- SrBe(CN₂)₂ [No. 68]: r2SCANh computed least direct gap 5.06 eV, density 3.21 g/cm³
- G-type neodymium disilicate, (103)-oriented surface: r²SCAN surface energy 1.10 J/m²
- LuNbO₃ [No. 46], gap: HSE06, wavelength: 589, thickness: 500: r2SCAN with spin-orbit coupling, by independent particles and with the shift to HSE06's gap, where absorption reaches 1 per μm photon energy at which absorption reaches 1 per μm with spin-orbit coupling 2.24 eV
- Cu₂Ta₄O₁₁ [No. 19]: r2SCAN+U net magnetic moment 0.00 μB per atom
- Pt₄Ge₃Bi₂Te₃ [No. 146]: r2SCAN+rVV10 volume 21.8 Å³ per atom
- Cu₃PdO₃ [No. 15]: r2SCAN+U largest atomic moment 0.63 μB, magnetisation 0.00 T, lead of parallel spins over the best other order -14 meV per magnetic atom
- hexagonal yttrium orthoaluminate: r²SCAN bulk modulus 188 GPa [measured: YAlO3 (Pnma): bulk modulus = 192 GPa]
- Pt2SeI2 [I41/amd]: r²SCAN density 6.89 g/cm³, cohesive energy 3.53 eV/atom
- Zn5Ga12O2N14 [Pm]: HSE06 computed band gap 1.90 eV
- CdZn₂Sb₃ [No. 14], temperature: 300: r²SCAN lattice thermal conductivity along c at 300 K by the Boltzmann equation in r2SCAN 1.71 W/(m K)
- PbInSeI [No. 160]: r2SCAN+rVV10 volume 34.4 Å³ per atom
- Pd₂Bi [No. 194]: r2SCAN+rVV10 density 12.70 g/cm³, cohesive energy 4.03 eV/atom, states at Fermi level 0.449 per eV per atom
- RuAs₄ [No. 14]: HSE06 computed least direct gap 0.95 eV
- chalcopyrite copper aluminum disulfide: r²SCAN formation energy -0.97 eV per atom
- Hf₅Si₃B [No. 193], (213̄0)-oriented surface: GGA-PBEsol surface energy 2.27 J/m²
- SbP (antimony phosphide) [No. 62]: r2SCAN+rVV10 computed band gap 0.10 eV
- Ca₂Al₃Zr₁₄N₁₉ [No. 156]: r²SCAN least plasma energy over polarisations 0.05 eV, ratio of the second-greatest to the greatest of the three principal plasma energies 1, share of sunlight that a flat surface absorbs 22 %, transmittance of daylight through a film 10 nm thick 83 %, plasmonic quality −ε1/ε2 at 800 nm 12.33, reflectance at 800 nm 96 %
- double perovskite Tl₂NiMnO₆, (112̄)-oriented surface: r2SCAN+U surface energy 1.16 J/m²
- Be₃As₂ (beryllium arsenide) [No. 122], temperature: 300, bands: hse06, carriers: electrons, doping: 19: AMSET without the carriers' screening of phonons (r2SCAN's bands fitted to HSE06's, with spin-orbit coupling) Seebeck coefficient with 10¹⁹ electrons per cm³ at 300 K by AMSET -144 μV/K, peak power factor with electrons at 300 K by AMSET 5.2 μW/(cm K²), peak power factor with electrons at 300 K by AMSET along the best axis 6.6 μW/(cm K²), ratio of the best axis's peak power factor with electrons at 300 K by AMSET to the worst axis's at that doping 2.7, peak figure of merit with electrons at 300 K for an assumed lattice 0.14
- AuGe [No. 51], no spin: r²SCAN volume 20.5 Å³ per atom
- CuCd₂AlTe₄ [No. 121]: r2SCAN+rVV10 bulk modulus 50 GPa
- Mn₃FeNi₆ [No. 8]: r²SCAN net magnetic moment 1.87 μB per atom
- GeS (germanium monosulfide) [No. 186]: HSE06+D3 computed least direct gap 2.49 eV, density 3.31 g/cm³, energy above competing phases 145 meV/atom [measured: GeS (Pnma): smallest direct gap = 1.6 eV (single crystal, room-temperature absorption); GeS (amorphous): density = 3.31 g/cm³]
- Zr₂As₃Se [No. 99]: r²SCAN density 6.89 g/cm³, energy above competing phases 37 meV/atom, cohesive energy 4.83 eV/atom, states at Fermi level 0.20 per eV per atom